Computed values

PET-OMat-S (machine-learned potential) run on Sr4Au3Sn (space group Pmm2, No. 25) finished: enthalpy of formation = -0.72 eV per atom
MACE-MPA-0 (machine-learned potential) run on Ru4NiCu5 (space group P3m1) finished: enthalpy of formation = 0.17 eV per atom
PET-MAD-S 1.6 (machine-learned potential) run on Ru3Al2B2 (space group Cmmm) finished: enthalpy of formation = -0.52 eV per atom
GGA-PBEsol run on Mo2GaC (space group C2/m, No. 12) finished: enthalpy of formation = -0.15 eV per atom
r2SCAN meta-GGA run on CaSnS3 (space group Cmcm, No. 63) finished: enthalpy of formation = -1.23 eV per atom
OFR2 run on Cr2GaN (space group R3m, No. 160) (remark: doubtful: it includes the strain energy of another functional's geometry) finished: enthalpy of formation = -0.35 eV per atom
r2SCAN+D3(BJ) run on NbPtSSe3 (space group P3m1) finished: enthalpy of formation = -0.74 eV per atom
GGA-PBEsol run on ordered Ta0.5Nb0.5N (space group P-3m1, No. 164) finished: enthalpy of formation = -1.19 eV per atom
rSCAN run on TaSi5CGe5 (space group P3m1, No. 156) (remark: doubtful: it includes the strain energy of another functional's geometry) finished: enthalpy of formation = 0.41 eV per atom
HSE06 hybrid DFT run on Ba2NiPtO6 (space group P3m1, No. 156) (remark: doubtful: it includes the strain energy of another functional's geometry) finished: enthalpy of formation = -1.68 eV per atom
r2SCAN meta-GGA run on MgTi4Co5 (space group P4/mmm, No. 123) (remark: doubtful) finished: enthalpy of formation = -0.35 eV per atom
MS2 run on ordered Cu2GeSe0.5S0.5Te2 (space group Cm, No. 8) (remark: doubtful: it includes the strain energy of another functional's geometry) finished: enthalpy of formation = -0.09 eV per atom
PET-OMAD-S (machine-learned potential) run on wurtzite ZnS, hexagonal wurtzite as starting point finished: enthalpy of formation = -0.83 eV per atom; vs expt.: ZnS (phase not stated): formation enthalpy = -206 kJ/mol (298 K)
HSE06 hybrid DFT run on NaLiTlPO4 (space group I-4, No. 82) finished: enthalpy of formation = -2.10 eV per atom
r2SCAN meta-GGA run on Cs2AgAuCl5F (space group Fmm2, No. 42) finished: enthalpy of formation = -1.42 eV per atom
DFT-LDA run on MoTe2 (space group P6_3mc, No. 186) (remark: doubtful: it includes the strain energy of another functional's geometry) finished: enthalpy of formation = -0.09 eV per atom; vs expt.: MoTe2 (P21/m): formation enthalpy = -84 kJ/mol (powder, 298.15 K, quoted from O'Hare and Hope)
GGA-PBEsol run on ordered Al0.5Ga0.5P0.5Sb0.5 (space group Pm, No. 6) finished: enthalpy of formation = -0.23 eV per atom
RPA@PBEsol run on TaMo2C2 (space group R-3m, No. 166) (remark: doubtful: it includes the strain energy of another functional's geometry) finished: enthalpy of formation = -0.33 eV per atom
PET-OMat-S (machine-learned potential) run on FeCo2Ni (space group I4/mmm, No. 139) finished: enthalpy of formation = 0.00 eV per atom
GGA-PBEsol run on TaZn (space group P4/nmm, No. 129) finished: enthalpy of formation = 0.18 eV per atom
HSE06 hybrid DFT run on Sc2PtGa (space group P4/mmm, No. 123) (remark: doubtful: it includes the strain energy of another functional's geometry) finished: enthalpy of formation = -1.04 eV per atom
PET-OMat-S (machine-learned potential) run on BaLaCuS2Se (space group Cmcm) finished: enthalpy of formation = -1.68 eV per atom
MACE-MPA-0 (machine-learned potential) run on BeCaTe2 (space group I-42d, No. 122) finished: enthalpy of formation = -0.87 eV per atom
r2SCAN meta-GGA run on SrLa2HfO6 (space group R-3, No. 148) finished: enthalpy of formation = -3.66 eV per atom